DFT results

## Gd2PdO4 [I4/mmm]
r2SCAN+rVV10 results
volume: 13 Å³/atom

## MoP6 [Cmmm]
r2SCAN meta-GGA results
formation energy: -0.2 eV/atom

## α-NaFeO2-type KErSe2
DFT (PBE) results
remark: 4f moments left out
magnetic moment: 0.0 μB/atom

## DyZnSb2 [P4/nmm]
r2SCAN meta-GGA results
remark: 4f levels left out
computed band gap: 0.0 eV

## YOCl (yttrium oxide chloride) [R-3m]
optB86b-vdW results
formation energy: -3.3 eV/atom
lab value: YOCl (P4/nmm): formation enthalpy -1005 kJ/mol, or -3.472 eV/atom (powder, 298 K, solution calorimetry in 4 N HCl)

## Co(OH)Cl [P63mc]
r2SCAN+rVV10 results
volume: 12 Å³/atom

## Sr5Co2Fe2O11 [Cm]
r2SCAN+U results
formation energy: -2.3 eV/atom

## ScVNi2Si2 [Pmn2_1]
DFT (PBE) results
formation energy: -0.7 eV/atom

## VSbO3 [R-3]
r2SCAN+rVV10 results
largest atomic moment: 1.42 μB
magnetisation: 0.00 T

## V5P4 [I4/m]
the learned potential PET-OMATPES, at its own relaxed structure and not DFT's results
volume in a learned potential, at its own relaxed structure: 14.19 Å³ per atom
formation energy in a learned potential, at its own relaxed structures: -0.826 eV per atom
energy above rivals in a learned potential, at its own relaxed structures: 82 meV per atom

## NaZn4As3 [R3m]
r2SCAN meta-GGA results
formation energy: -0.3 eV/atom

## Zn3H2Cl4 [C222]
HSE06 hybrid DFT results
computed band gap: 5.7 eV